{"formula": "tetragonal CuBiSeO", "sg": "#129", "case": "neutral antisite Bi on the Cu sublattice, 32-atom supercell", "xc": "r²SCAN", "mean outward displacement of first-shell atoms from the defect site [Å]": 0.220, "largest displacement of a host atom [Å]": 0.316}
{"formula": "monoclinic In₂Bi₂As₃Br₃", "sg": "#8", "case": "isolated sheet, 1L", "xc": "LDA", "remark": "doubtful", "EA [eV]": 5.0}
{"formula": "rhombohedral ordered In₀.₆Al₀.₄P₀.₆As₀.₄", "sg": "#160", "case": "(112̄0) slab, 4.1 Å slab", "xc": "GGA-PBE", "VBM depth below vacuum [eV]": 5.5}
{"formula": "orthorhombic Ga₃AsP₂", "sg": "#36", "xc": "GGA-PBEsol", "computed lowest direct band-gap energy E_dir [eV]": 1.067}
{"formula": "Ta2W3Mo", "sg": "Cmm2", "case": "(010) surface, 4.5 Å film", "xc": "optB88-vdW", "density of electronic states g(E) within roughly 0.2 eV on either side of the Fermi level [states/eV per atom]": 1.099}
{"formula": "monoclinic ordered Hf₀.₂₅Zr₀.₂₅Ti₀.₅O₂", "sg": "#3", "case": "Ta replacing Ti (site 2 of 2), 1/4 substitution", "xc": "revPBE", "remark": "doubtful: it includes the strain energy of another functional's geometry", "substitutional energy [eV]": 1.4}
{"formula": "Au", "sg": "Fm-3m", "xc": "r²SCAN", "average volume per atom [A^3/atom]": 18, "observed": "volume 16.96 Å³/atom (diffraction)"}
{"formula": "Mg2TiGeO6", "sg": "R3", "case": "neutral Ti vacancy, 40-atom cell", "xc": "GGA-PBEsol", "mean outward displacement of first-shell atoms from the defect site [Å]": 0.215, "largest displacement of a host atom [Å]": 0.304}
{"formula": "NbZrCN", "sg": "P4/mmm", "case": "(110) surface, 4.5 Å film", "xc": "GGA-PBE", "vacuum work function [eV]": 2.7}
{"formula": "orthorhombic In₃Sc₂Y₂N₇", "sg": "#44", "xc": "HSEsol", "computed bandgap energy [eV]": 2.2}
{"formula": "GdC2", "sg": "I4/mmm", "case": "(110) surface, 7.8 Å film", "xc": "r2SCAN+rVV10", "remark": "not the ground state", "net magnetization [μB/atom]": 2.4}
{"formula": "cubic ScTh₃As₄", "sg": "#221", "xc": "r²SCAN", "density of electronic states g(E) within roughly 0.4 eV on either side of the Fermi level [states/eV per atom]": 0.565, "maximum phonon frequency at Γ (simulation cell) [cm-1]": 202.7}
{"formula": "rhombohedral Ga₂CaAs₂", "sg": "#166", "xc": "PW91", "remark": "doubtful: it includes the strain energy of another functional's geometry", "ΔHf [eV atom⁻¹]": -0.7}
{"formula": "monoclinic AlGa₂As₂Sb", "sg": "#8", "xc": "GGA-PBE", "a-axis lattice constant [Å]": 13.84, "unit-cell edge length b [Å]": 4.181, "lattice parameter c [Å]": 5.896, "ρ [g/cc]": 4.708, "avg. NN distance rNN [Å]": 2.521, "β (conventional cell) [deg]": 115.1}
{"formula": "PdAu2Ag", "sg": "P2/m", "case": "Mg substituting for Au (next to 2 Ag, 6 Au and 4 Pd), 25% Mg", "xc": "GGA-PBEsol", "density of electronic states g(E) within roughly 0.4 eV on either side of the Fermi level [states/eV per atom]": 0.272}
{"formula": "tetragonal ordered Hf₀.₅Zr₀.₅Si₀.₅Ge₀.₅O₄", "sg": "#119", "xc": "GGA-PBEsol", "remark": "doubtful", "CBM effective mass [m0]": 0.63}
{"formula": "BaSi", "sg": "Cmcm", "case": "(100) surface, 10.1 Å film", "xc": "SevenNet-0 (machine-learned potential)", "surface energy σ [J m-2]": 0.4}
{"formula": "hexagonal TiSiC₂", "sg": "#186", "case": "Sb replacing Ti, 25% Sb doping", "xc": "LDA", "remark": "doubtful", "total spin moment per cell [μB]": 0.125, "largest local magnetic moment (spin contribution) [μB]": 0.026}
{"formula": "hexagonal HfSSe", "sg": "#186", "case": "isolated sheet, thickness of 2 layers", "xc": "PBE+D3(BJ)", "avg. NN distance rNN [Å]": 2.603, "z_max − z_min of the atomic positions [Å]": 9.516, "average interlayer distance d [Å]": 6.264}
{"formula": "zinc-blende aluminum monophosphide", "sg": "#216", "case": "(110) slab, 7.7 Å slab", "xc": "GGA-PBEsol", "surface energy σ [J m-2]": 1.0}
{"formula": "rhombohedral LiBiO₃ (lithium bismuthate)", "sg": "#167", "case": "(112̄0) slab, 5.4 Å slab", "xc": "LDA", "EA [eV]": 6.8}
{"formula": "monoclinic ordered Sc₀.₆In₀.₄N", "sg": "#12", "case": "(100) slab, 13.8 Å slab", "xc": "PET-MAD-S 1.6 (machine-learned potential)", "surface energy σ [J m-2]": 2.6}
{"formula": "hexagonal MoSiC₂", "sg": "#186", "case": "(112̄0) slab, 4.6 Å slab", "xc": "r²SCAN", "vacuum work function [eV]": 4.7}
{"formula": "Au2Cu", "sg": "P-3m1", "xc": "SevenNet-0 (machine-learned potential)", "ΔHf [eV atom⁻¹]": 0.0}
{"formula": "InCl", "sg": "Cmcm", "case": "(001) surface, 11.3 Å film", "xc": "GGA-PBEsol", "remark": "doubtful: it includes the strain energy of another functional's geometry", "surface energy σ [J m-2]": 0.2}
{"formula": "monoclinic WNbS₂Se₂", "sg": "#8", "case": "isolated sheet, thickness of 2 layers", "xc": "PBE+D3(BJ)", "remark": "doubtful", "vacuum work function [eV]": 5.4}
{"formula": "orthorhombic MoNb", "sg": "#65", "case": "(010) slab, 9.2 Å slab", "xc": "GGA-PBE", "surface energy σ [J m-2]": 2.4}
{"formula": "orthorhombic CoFeB", "sg": "#69", "case": "(110) slab, 5.3 Å slab", "xc": "GGA-PBEsol", "density of electronic states g(E) within roughly 0.2 eV on either side of the Fermi level [states/eV per atom]": 0.869, "spin polarization near EF [%]": -46.28, "largest local magnetic moment (spin contribution) [μB]": 2.595}
{"formula": "rhombohedral ordered In₀.₄Al₀.₆P₀.₄As₀.₆", "sg": "#160", "xc": "GGA-PBE", "ΔHf [eV atom⁻¹]": -0.4}
{"formula": "orthorhombic GaCoAgO₃", "sg": "#31", "xc": "GGA-PBE", "average volume per atom [A^3/atom]": 12}
{"formula": "ZB gallium monoarsenide", "case": "(110) slab, 16.3 Å slab", "xc": "HSE06@PBE", "VBM depth below vacuum [eV]": 5.2, "observed": "ionisation energy 5.4 eV (single crystal, (110) face, cleaved surface, photoelectric yield spectra)"}
{"formula": "tetragonal Ni₄LuP₂", "sg": "#136", "case": "(001) slab, 5.3 Å slab", "xc": "GGA-PBE", "remark": "doubtful: it includes the strain energy of another functional's geometry", "surface energy σ [J m-2]": 1.8}